Simulation summary

RbTlSe2 in I4/mcm
functional: DFT-HSE06
theoretical least direct gap: 1.98 eV

TiMnNaF6 in P321, No. 150
functional: DFT-r2SCAN
density: 3.43 g/cm³
energy above competing phases: 16 meV/atom
cohesive energy: 4.85 eV/atom

CuCsO in Cmcm, No. 63
functional: DFT-r2SCAN
volume: 26 Å³/atom
experiment: volume 25.60 Å³/atom (diffraction)

Mn2Co2OS3 in C2, No. 5
functional: DFT-r2SCAN
formation energy: -1.0 eV/atom